Calculated properties

orthorhombic FeMnPdNi in #47 (-1% axial strain in the [010] direction) was studied in GGA-PBE, where its net magnetic moment equals 1.8 μB per atom.
Within GGA-PBEsol, cubic EuPt3 in #225 is found to have a net magnetic moment of 1.6 μB per atom.
orthorhombic FeCoPd2 in #65 was studied in rSCAN, where its net magnetic moment equals 1.5 μB per atom.
Within GGA-PBEsol, orthorhombic Sb2TiFeO6 in #25 (remark: not the ground state) is found to have a net magnetic moment of 0.4 μB per atom.
cubic La3MnBr3 in #221 (FM) was studied in GGA-PBE (remark: doubtful), where its net magnetic moment equals 0.2 μB per atom.
monoclinic CoMnV2O7 in #5 (uniaxial strain ∥ [010]: +3%, transverse dimensions constant) was studied in GGA-PBEsol, where its net magnetic moment equals 0.7 μB per atom.
Sb2TaMoO8 in I-4 was studied in AM05, where its net magnetic moment equals 0.1 μB per atom.
Within LDA, trigonal TaVS2Se2 in #156 is found to have a net magnetic moment of 0.1 μB per atom.
Within GGA-PBE, Heusler MnCo2Si (under an applied pressure of 7.5 GPa) is found to have a net magnetic moment of 1.2 μB per atom. As measured, MnCo2Si (Heusler L2_1, Fm-3m) at ambient pressure has a saturation moment per atom of 1.25 μB (low temperature magnetometry).
Within GGA-PBEsol, rhombohedral AgCrSeTe in #160 (biaxially strained by -3% in the (0001) plane) is found to have a net magnetic moment of 0.8 μB per atom.
Within r²SCAN, Fe3Pt4Ni5 in Pmmm (+2.4% uniaxial strain along [001]) is found to have a net magnetic moment of 1.3 μB per atom.
Within GGA-PBEsol, tetragonal SrCaMn2Bi4 in #99 (+2.4% axial strain in the [100] direction) (remark: not the ground state) is found to have a net magnetic moment of 1.0 μB per atom.
Within GGA-PBEsol, orthorhombic MnTe in #63 (+1.2% axial strain in the [010] direction) is found to have a net magnetic moment of 0.0 μB per atom.
L12-ordered Fe3Pt (uniaxial strain ∥ [001]: +2%, transverse dimensions constant) was studied in TPSS, where its net magnetic moment equals 2.1 μB per atom. As measured, unstrained Fe0.75Pt0.25 (alloy, Fm-3m) has a saturation moment per atom of 2.2 μB (magnetization).
orthorhombic BaPbFe4O8 in #44 was studied in r²SCAN, where its net magnetic moment equals 0.0 μB per atom.
orthorhombic PdFe2 in #71 was studied in vdW-DF2 (remark: doubtful: it relaxed to a cell whose proportions differ from the given one's by over 8%), where its net magnetic moment equals 2.0 μB per atom.
Within GGA-PBEsol, hexagonal CoRu2Cu in #187 is found to have a net magnetic moment of 0.3 μB per atom.
rutile NiF2 in P42/mnm (+1.6% uniaxial strain along [110], other dimensions held) was studied in GGA-PBEsol, where its net magnetic moment equals 0.0 μB per atom.
hexagonal MnB2 in #191 (+3% equibiaxial strain in (0001), other strain components zero) was studied in GGA-PBEsol, where its net magnetic moment equals 0.0 μB per atom. As measured, unstrained MnB2 (AlB2 type, P6/mmm) has a saturation moment per atom of 0.0833 μB (bulk magnetic measurements).
Within GGA-PBE, tetragonal Gd2CuO4 in #139 (-1.5% axial strain in the [001] direction) is found to have a net magnetic moment of 2.0 μB per atom.
Within MS2, MnPt5Ni6 in P4/mmm is found to have a net magnetic moment of 0.9 μB per atom.
Within PBEsol+D3(BJ), rhombohedral CuZnPb2O6 in #146 (remark: doubtful: the run may have ended in a false, metastable or unconverged electronic or spin state) is found to have a net magnetic moment of 0.0 μB per atom.
hexagonal V3Sb2Se3 in #189 was studied in GGA-PBEsol, where its net magnetic moment equals 0.5 μB per atom.
Within GGA-PBEsol, IrFe in R-3m is found to have a net magnetic moment of 0.0 μB per atom.
Within GGA-PBEsol, rhombohedral CaCr4O8 in #166 is found to have a net magnetic moment of 0.8 μB per atom.
Within LDA, MgCd2Mn3Te6 in P4/mmm is found to have a net magnetic moment of 1.2 μB per atom.
cubic MnZn in #221 (fixed AgZn cell) was studied in GGA-PBE, where its net magnetic moment equals 1.8 μB per atom.
tetragonal Mn2GaAl2Ge in #99 was studied in PW91, where its net magnetic moment equals 0.7 μB per atom.
hexagonal CoCu in #187 (-0.8% axial strain in the [11-20] direction) was studied in GGA-PBE, where its net magnetic moment equals 0.8 μB per atom.
Within rVV10, rhombohedral CrCl3 is found to have a net magnetic moment of 0.0 μB per atom. Experiment gives it a saturation moment per atom of 0.72 μB (in a saturating field, magnetometry).
monoclinic LaYCo4P4 in #12 (FM) was studied in LDA (VWN), where its net magnetic moment equals 0.3 μB per atom.
orthorhombic Eu2MgO3 in #71 (biaxially strained by -0.8% in the (010) plane) was studied in GGA-PBEsol, where its net magnetic moment equals 2.3 μB per atom.